AuF3 (R-3m) / PET-OMAD-S (machine-learned potential) / average volume per atom 18 Å3/atom
MgHfPd2 (Fm-3m), +2% biaxial strain in the (111) plane / LAK / average volume per atom 18 Å3/atom
Ir4SeS3F4 (R3m) / rVV10 / average volume per atom 17 Å3/atom
SrCa2P2 (P-3m1) / DFT-PBEsol / average volume per atom 28 Å3/atom
Hf2MoAu (Fm-3m) / DFT-PBEsol / average volume per atom 18 Å3/atom
1T-PtS2 / GFN1-xTB (tight binding) (remark: doubtful: it relaxed to a cell whose proportions differ from the given one's by over 8%) / average volume per atom 16 Å3/atom; vs experiment: volume = 18.26 Å³/atom (diffraction)
PtSi4C4Sn (P3m1), (11-20) biaxial strain, ε = +0.5% / TM / average volume per atom 13 Å3/atom
Y2Zn3Al (Cm) / DFT-r2SCAN / average volume per atom 20 Å3/atom
Pd5Sn7 (I4mm) / SG4 / average volume per atom 21 Å3/atom
AuAgIn3Sn (Pmm2) / DFT-PBEsol / average volume per atom 24 Å3/atom
In2Sn (P6_3/mmc) / r2SCAN+SOC / average volume per atom 27 Å3/atom
Na3Sc2AlSb3H3 (R3) / r2SCAN+SOC / average volume per atom 22 Å3/atom
RuS2 (Pnnm) / WC / average volume per atom 15 Å3/atom; vs experiment: RuS2 (Pa-3): volume = 14.72 Å³/atom (diffraction)
RbMoSeO6 (P312), +2% [11-20] uniaxial strain / PET-OMat-S (machine-learned potential) / average volume per atom 16 Å3/atom
V2Al (I4/mmm) / DFT (LDA) / average volume per atom 14 Å3/atom
In4P3Sb (R3m) / PET-OMat-S (machine-learned potential) / average volume per atom 29 Å3/atom
ZrNbB4 (Pmma), superlattice, 2/2 stacking / DFT-PBEsol / average volume per atom 10 Å3/atom
Sb2Ga3BP6 (Pmm2) / DFT-r2SCAN / average volume per atom 21 Å3/atom
MgHg3S2Se2 (R3m) / MACE-MPA-0 (machine-learned potential) / average volume per atom 28 Å3/atom
Fe3Co2Ni (P2/m) / DFT-PBEsol / average volume per atom 11 Å3/atom
PdAl4Si (P4/mmm) / r2SCAN+rVV10 / average volume per atom 17 Å3/atom
Hg2SeTe (I-42d) / DFT-r2SCAN / average volume per atom 33 Å3/atom
Au2Br3Cl (Pm), external pressure of 2 GPa / HSE06+D3(BJ) / average volume per atom 25 Å3/atom
Sc2AgZn (P4/mmm) / AM05 / average volume per atom 19 Å3/atom
Ba2Fe2OSe2F2 (I4/mmm) / SevenNet-l3i5 (machine-learned potential) / average volume per atom 20 Å3/atom; vs experiment: volume = 19.08 Å³/atom (293 K, diffraction)
GaP (P-6m2) / DFT (LDA) / average volume per atom 17 Å3/atom; vs experiment: GaP (F-43m): volume = 20.24 Å³/atom (diffraction)
Ta3Sn (Pm-3n) / DFT-HSE06 / average volume per atom 19 Å3/atom; vs experiment: volume = 18.36 Å³/atom (diffraction)
In3Ga4P6As (R3m), (0001) biaxial strain, ε = -1.5% / DFT-HSE06 / average volume per atom 22 Å3/atom
InAlPAs (R3m) / PET-OMat-S (machine-learned potential) / average volume per atom 25 Å3/atom
IrNiSb (P4/nmm) / r2SCAN+rVV10 / average volume per atom 15 Å3/atom
LN-type ZnSnO3 / DFT-r2SCAN / average volume per atom 11 Å3/atom
TiRuIrAl (F-43m) / PET-OMat-S (machine-learned potential) / average volume per atom 14 Å3/atom